DFT results

We ran LDA on ZrSnS$_3$Te (space group P3m1) and found that its volume is 23.4 Å³/atom.
When ordered In$_{0.25}$Al$_{0.25}$Ga$_{0.5}$As$_{0.5}$P$_{0.5}$ (space group Pm) is calculated with LDA, the volume is 22.2 Å³/atom.
We ran PBEsol on MgLa$_2$BiO$_6$ (space group R$\bar{3}$) and found that its volume is 14.0 Å³/atom.
We ran PBE on GaBBi$_2$ (space group P3m1) (+0.8% isotropic strain within the (0001) plane) and found that its volume is 27.3 Å³/atom.
We ran PBE on AgCd$_2$FeTe$_4$ (space group Cm) (+3% isotropic strain within the (001) plane) and found that its volume is 33.7 Å³/atom.
When Hg7SeSTe5 (space group Cm) is calculated with PET-OMAD-S (machine-learned potential), the volume is 32.2 Å³/atom.
We ran LDA+U on K2MgCrF6 (space group I4/mmm) (at 10 GPa) and found that its volume is 11.7 Å³/atom.
We ran MACE-MPA-0 (machine-learned potential) on YAl$_3$N$_4$ (space group Pm) and found that its volume is 12.4 Å³/atom.
When Ba$_2$SbNbO$_6$ (space group Amm2) is calculated with PBEsol, the volume is 14.8 Å³/atom.
We ran PBE+D3(BJ) on ordered Nb$_{0.5}$Ta$_{0.5}$S$_2$ (space group R3m) (P = 1.5 GPa) and found that its volume is 18.1 Å³/atom.
We ran PET-OMat-S (machine-learned potential) on KScSn$_2$O$_6$ (space group Pmm2) and found that its volume is 14.0 Å³/atom.
When brookite titanium(IV) oxide (space group Pbca) is calculated with PBE, the volume is 11.0 Å³/atom. When TiO2 (Pbca) is measured, the volume is 10.72 Å³/atom (diffraction).